First-principles data

According to PBE, Pd2NCl (P42) has a cell volume per atom of 19.8 Å3/atom.
According to PBE+U, Ba4HfCr3O12 (Cmmm) has a cell volume per atom of 13.1 Å3/atom.
At the PBEsol level, YHg (Pm-3m) (biaxial ε∥ = +1%, (001) plane) shows a cell volume per atom of 24.8 Å3/atom. Experiment gives unstrained YHg (Pm-3m) a volume of 24.96 Å³/atom (diffraction).
According to LDA, MoNb2CN2 (P3m1) has a cell volume per atom of 10.5 Å3/atom.
According to PBEsol, WMoCo6 (P-6m2) has a cell volume per atom of 11.2 Å3/atom.
According to PET-OMAD-S (machine-learned potential), Pt2SnSi (Pmn2_1) (biaxial ε∥ = -1%, (001) plane) has a cell volume per atom of 16.8 Å3/atom.
At the r2SCAN level, TaNbAl10 (P312) (biaxial ε∥ = +0.75%, (0001) plane) shows a cell volume per atom of 16.1 Å3/atom.
At the PBE level, Rb2NiTe2 (Immm) shows a cell volume per atom of 34.9 Å3/atom.
According to SevenNet-l3i5 (machine-learned potential), Ir2Si3 (P-3m1) has a cell volume per atom of 15.1 Å3/atom.
According to GFN1-xTB (tight binding), SnSi7 (I-42m) has a cell volume per atom of 22.9 Å3/atom.
According to r2SCAN, V3MoO6 (R3) (biaxial ε∥ = +1.6%, (0001) plane) (remark: doubtful) has a cell volume per atom of 10.4 Å3/atom.
At the PBE+D3 level, SnGeF8 (C2/m) shows a cell volume per atom of 13.3 Å3/atom.